formula & symmetry & case & experimental value & theory & remark & result \\
\hline
GaAl$_{2}$BP$_{4}$ & Pm & +1% biaxial strain in the (001) plane & - & MACE-MPA-0 (machine-learned potential) & - & volume 18.6 Å³/atom \\
ReW$_{3}$S$_{5}$Se$_{3}$ & P3m1, trigonal & - & - & r²SCAN+D3(BJ) & - & volume 18.8 Å³/atom \\
TlIn$_{2}$P$_{3}$ & P3m1 & +4.5% uniaxial strain along [1-100], other dimensions held & - & PBE+D3(BJ) & - & energy relative to the unstrained cell 16.40 meV/atom; uniaxial stress, positive in tension 4.304 GPa \\
TiIrO$_{3}$ & R3c & - & - & LDA & - & density of states within about 0.2 eV of the Fermi level 0.960 states/eV per atom; spin polarisation near the Fermi level 4.57 %; largest spin moment on one atom 0.073 μB \\
YScO3 & P3m1 & - & - & MACE-MPA-0+D3(BJ) (machine-learned potential) & - & volume 12.4 Å³/atom \\
HfNb$_{2}$CN$_{2}$ & P3m1 & - & - & LDA & - & volume 11.0 Å³/atom \\
Fe7Rh4Ni3 & Pm & on the lattice of Fe7Co4Ni3 & - & PBEsol & - & density of states within about 0.4 eV of the Fermi level 1.191 states/eV per atom; spin polarisation near the Fermi level 13.89 %; largest spin moment on one atom 2.223 μB \\
HfFe6Ge6-type LuMn$_{6}$Sn$_{6}$ & - & - & - & PBE & - & net moment 0.98 μB/atom \\
Ga3AlP2As2 & Pm & +0.8% biaxial strain in the (001) plane & - & PBE & - & energy relative to the unstrained cell 1.254 meV/atom; mean in-plane stress, positive in tension 1.213 GPa \\
LuYCo$_{4}$ & F$\bar{4}$3m & +1% uniaxial strain along [110] & - & PBE & - & calculated band gap 0.00 eV \\
Co3PtGeSi3 & R3 & -0.75% biaxial strain in the (11-20) plane & - & PET-OMat-S (machine-learned potential) & - & volume 12.1 Å³/atom \\
Sc$_{2}$BiAlO$_{6}$ & R3 & - & - & HSE03 & - & calculated band gap 3.42 eV \\
Al$_{6}$N$_{5}$Sb & P3m1 & - & - & LDA & doubtful: it includes the strain energy of another functional's geometry & energy of formation -1.31 eV/atom \\
K$_{6}$TaNbSe$_{16}$ & C2 & +1% biaxial strain in the (001) plane & - & PBE & - & energy relative to the unstrained cell 0.336 meV/atom; mean in-plane stress, positive in tension 0.208 GPa \\
TiCrC$_{2}$ & R$\bar{3}$m & - & - & MACE-MPA-0 (machine-learned potential) & - & bulk modulus 276 GPa \\
Fe5Co3 & Im-3m & - & - & PBEsol & - & lattice constant a 5.604 Å; density 8.605 g/cm³; mean distance to the nearest neighbour 2.427 Å; shortest distance from Fe to its first shell of neighbours 2.427 Å; longest distance from Fe to its first shell of neighbours 2.427 Å \\
Sc$_{2}$Y$_{2}$AlN$_{5}$ & R3m & on the lattice of Sc2In2AlN5 & - & PBEsol & - & mean distance to the nearest neighbour 2.216 Å; mean distance from the Y site to its 6 nearest neighbours 2.317 Å \\
KZnLuH6 & P3m1 & - & - & MACE-MPA-0 (machine-learned potential) & - & energy of formation -0.19 eV/atom \\
InSbSeTe$_{2}$ & - & 2D sheet & - & PBE & - & electron affinity 4.88 eV \\
YNbO4 & P21 & -2% biaxial strain in the (001) plane & unstrained YNbO4 (C2/c): volume 12.36 Å³/atom (diffraction) & PET-OMat-S (machine-learned potential) & - & volume 12.1 Å³/atom \\
KCu$_{4}$As$_{2}$ & R$\bar{3}$m & +3% biaxial strain in the (0001) plane & unstrained KCu4As2 (CaCu4P2 type, R-3m): a = 4.12, c = 25.956 Å & PBE & - & lattice constant a 4.265 Å; lattice constant c 25.80 Å; density 5.433 g/cm³; mean distance to the nearest neighbour 2.622 Å; shortest distance from Cu to its first shell of neighbours 2.468 Å; longest distance from Cu to its first shell of neighbours 3.124 Å \\
Cd5S2Se2Te & Imm2 & - & - & PBE & - & calculated smallest direct gap 0.371 eV \\
GaAlN2 & P3m1 & - & - & PBE0@PBE & - & calculated smallest direct gap 5.062 eV \\
simple cubic bismuth & Pm$\bar{3}$m & - & Bi (R-3m): volume 34.99 Å³/atom (4 K, diffraction) & LDA & - & volume 32.6 Å³/atom \\